r2SCAN+rVV10 gives BiCuSe2 [Pnma, #62] a modulus of elasticity in shear of 21 GPa and a Young's modulus of elasticity of 55 GPa.
HSE gives NaLi2NbO4 [Pmn21, #31] a calculated energy band gap of 6.5 eV.
GGA-PBE predicts that Li3Ni2Si3 [Pn-3m] has a formation energy per atom of -0.4 eV per atom.
r2SCAN+U gives KFeIr2O8 [P2/c, #13] a volumetric mass density of 6.65 g cm⁻³ and a decomposition energy ΔE_d (compound minus competing phases) of 54 meV/atom.
GGA-PBEsol predicts that Sr2ZrNbO6 [P21/c, #14] has a V/N of 13 Å³/atom.
r2SCAN+U predicts that Cs2NiFeO4 [P2221] has a V/N of 18 Å³/atom.
r2SCAN+U predicts that bonshtedtite (Na3Fe(CO3)(PO4)) has a volumetric mass density of 3.07 g cm⁻³ and a decomposition energy ΔE_d (compound minus competing phases) of -16 meV/atom. In the lab, Na3Fe(CO3)(PO4) (P21/m) shows a density of 3.05 g/cm³ (bonshtedtite, X-ray cell).
GGA-PBE gives K2Ba2Cu3F12 [C2/m, #12] a highest magnetic moment on any atom of 0.72 μ_B, a saturation magnetisation μ_0M_s of 0.12 T and an energy of the lowest non-ferromagnetic order relative to the ferromagnetic state of 9 meV per magnetic atom.
r²SCAN gives La2AgO4 [I4/mmm] a magnetic moment of 0.0 μB/atom.
r2SCAN+U predicts that BiMn2O2(PO4) [Pnma, #62] has a magnetic moment of 0.0 μB/atom.
GGA-PBE predicts that CsSrLuCl6 [P-31c, #163] has a calculated E_g (direct) of 5.58 eV.
DFT (HSE06) predicts that CrF2 [Immm, #71] (start: HSE06) has a bandgap of the HSE06 calculation used as input to G0W0 of 4.30 eV.
r²SCAN gives FeNiGa [P63/mmc, #194] a magnetic moment of 1.0 μB/atom.
r²SCAN predicts that PrAu4Zn [R3m, #160] has a V/N of 19 Å³/atom.
r²SCAN gives InN [P63/mmc, #194] a volumetric mass density of 8.32 g cm⁻³, a decomposition energy ΔE_d (compound minus competing phases) of 452 meV/atom, a cohesive energy of the solid of 3.24 eV per atom and a total DOS at the Fermi energy of 0.15 per eV per atom. Experiment gives InN (P63mc) a cohesive energy of 3.86 eV per atom (heats of formation). Experiment gives InN (wurtzite, P63mc) a density of 6810 kg/m³ (300 K).
r²SCAN gives Ta4VN5 [P63/mmc] a highest magnetic moment on any atom of 1.46 μ_B, a saturation magnetisation μ_0M_s of 0.00 T, an abs((N_↑ − N_↓)/(N_↑ + N_↓)) at E_F of 0.0 % and an energy of the lowest non-ferromagnetic order relative to the ferromagnetic state of -114.3 meV per magnetic atom.
r²SCAN gives K2AuSb [Cmcm] a V/N of 34 Å³/atom.
HSEsol predicts that CsCdBr3 [Pnma, #62] has a V/N of 33 Å³/atom. When CsCdBr3 (P63mc) is measured, the volume is 34.87 Å³/atom (293 K, diffraction).
r2SCAN+U predicts that Sr2MnUO6 [R-3, #148] has a volumetric mass density of 6.56 g cm⁻³. Experiment gives Sr2MnUO6 (distorted perovskite, P21/c) a density of 6.6 g/cm³ (from lattice constant, X-ray).
HSE gives InTeCl [P21/c, #14] a calculated E_g (direct) of 2.61 eV and a calculated SOC-corrected band gap of 2.39 eV.
r²SCAN gives K3CoO2 [P42/mnm, #136] (remark: the magnetic order is undecided) a magnetic moment of 0.3 μB/atom.
r2SCAN+rVV10 gives SnI2F2 [R3, #146] a magnetic moment of 0.0 μB/atom.
GGA-PBE gives LiCrAs [P4/nmm, #129] a highest magnetic moment on any atom of 1.84 μ_B, a saturation magnetisation μ_0M_s of 0.00 T, an abs((N_↑ − N_↓)/(N_↑ + N_↓)) at E_F of 0.0 % and an energy of the lowest non-ferromagnetic order relative to the ferromagnetic state of -76 meV per magnetic atom.
r²SCAN gives Sr2PtIrO5 [P4/m, #83] (spin-unpolarized) a V/N of 14 Å³/atom.